Task: estimate the PET-MAD-S 1.6 (machine-learned potential) result for Pb3Sn2HgTe6 (C2/m).
Answer: volume per atom 33.2 Å³/atom

Task: estimate the HSE06 hybrid DFT result for MnN2S2 (P-3m1).
Answer: maximum site-projected spin moment 3.434 μ_B

Q: What does rev-vdW-DF2 give for hexagonal titanium disulfide (TiS2) (No. 186)?
A: The shear modulus (VRH average) is 22.83 GPa, the Young's modulus E in the Hill approximation is 57.37 GPa, the single-crystal elastic constant C11 is 134.6 GPa, the single-crystal elastic constant C12 is 25.38 GPa, the single-crystal elastic constant C13 is 12.80 GPa and the single-crystal elastic constant C33 is 41.11 GPa.

Q: What does r2SCAN meta-GGA give for orthorhombic Be2Cd3Te5 (No. 44)?
A: The formation energy is -0.48 eV per atom.

Q: What does DFT (PBEsol) give for Ba6Mo2N6O (R-3) (remark: doubtful)?
A: The formation energy is -1.05 eV per atom.

Task: estimate the HSE06 hybrid DFT result for orthorhombic Pd6Sc3Lu2Y (No. 71) (uniaxial [001] strain of -0.5%).
Answer: calculated VBM–CBM gap 0.00 eV

Q: What does PET-MAD-S 1.6 (machine-learned potential) give for rhombohedral ZnBa2SO6 (No. 166)?
A: The volume per atom is 12.4 Å³/atom.

Q: What does r2SCAN meta-GGA give for Ni7Si (Fm-3m) (+2.4% uniaxial strain along [111])?
A: The DOS near E_F (about ±0.2 eV) is 0.908 states/eV per atom, the spin polarization around the Fermi energy is -59.19 % and the maximum site-projected spin moment is 0.794 μ_B.

Q: What does DFT-LDA give for monoclinic Sb2STe2 (No. 10) (uniaxial [010] strain of +2%) (remark: doubtful: the gap is so narrow that the bands may be crossed or inverted)?
A: The calculated VBM–CBM gap is 0.04 eV.

Q: What does HSE06 hybrid DFT give for rhombohedral ordered Al2Si1.5Ge0.5O7 (No. 166)?
A: The formation energy is -2.61 eV per atom.

Task: estimate the HSE06 hybrid DFT result for monoclinic MnGeSe4 (No. 12) (antiferromagnetic order between adjacent (001) planes).
Answer: maximum site-projected spin moment 3.706 μ_B

Task: estimate the r2SCAN meta-GGA result for orthorhombic TlNa2Br3 (No. 71).
Answer: formation energy -1.60 eV per atom

Q: What does r2SCAN meta-GGA give for tetragonal FeSc2Mg (No. 123)?
A: The a-axis lattice constant is 3.152 angstrom, the c-axis length is 7.759 angstrom, the mass density is 3.662 g/cc, the average nearest-neighbour interatomic distance is 2.795 angstrom, the minimum distance from Sc to its nearest neighbors is 2.675 angstrom and the first-shell Sc bond distance (max.) is 3.276 angstrom.

Task: estimate the r2SCAN meta-GGA result for orthorhombic RuCrP (No. 62) ((001) in-plane biaxial strain of +0.8%).
Answer: first-shell Cr bond distance (max.) 3.290 angstrom and lattice strain Δd/d_0 of the (001) planes -0.484 %

Q: What does DFT-LDA give for HgPbTe2 (P63mc)?
A: The volume per atom is 38.5 Å³/atom.

Q: What does HSE06+D3(BJ) give for PoSe2 (C2/m) (remark: doubtful)?
A: The harmonic mean of the directional hole effective masses is 0.227 m0.

Task: estimate the DFT (PBEsol) result for tetragonal ordered Mg0.25Hg0.5Zn0.25Te (No. 82).
Answer: volume per atom 32.5 Å³/atom

Q: What does DFT (PBEsol) give for orthorhombic NiMg3O4 (No. 65)?
A: The bulk modulus is 171 GPa.

Task: estimate the DFT (PBEsol) result for trigonal ZnCoBa2O2S2 (No. 156) (using the Sr2CoZnO2S2 cell parameters).
Answer: reflectance at 589 nm 16.62 %, RI at 589 nm 2.337, 589 nm extinction coefficient 0.275, RI at 193 nm 2.276 and 193 nm extinction coefficient 1.107

Task: estimate the r2SCAN meta-GGA result for full-Heusler GaCo2Zr (No. 225) ((001) in-plane biaxial strain of -1%).
Answer: volume per atom 13.6 Å³/atom

Q: What does OFR2 give for orthorhombic AgHfLaN (No. 63)?
A: The DOS near E_F (about ±0.2 eV) is 0.443 states/eV per atom.

Task: estimate the r2SCAN+D3(BJ) result for monoclinic ReVSe3Te (No. 6) ((001) in-plane biaxial strain of -3%).
Answer: first-shell Se bond distance (max.) 2.581 angstrom and lattice strain Δd/d_0 of the (001) planes 3.523 %

Q: What does PET-OMAD-S (machine-learned potential) give for trigonal Zn2BaAs2 (No. 164) ((0001) in-plane biaxial strain of -2%)?
A: The volume per atom is 22.9 Å³/atom.
Experimentally, unstrained Zn2BaAs2 (Pnma) has a volume of 23.19 Å³/atom (diffraction).

Task: estimate the PET-OMat-S (machine-learned potential) result for tetragonal Mn3Mo5 (No. 123).
Answer: bulk modulus 163 GPa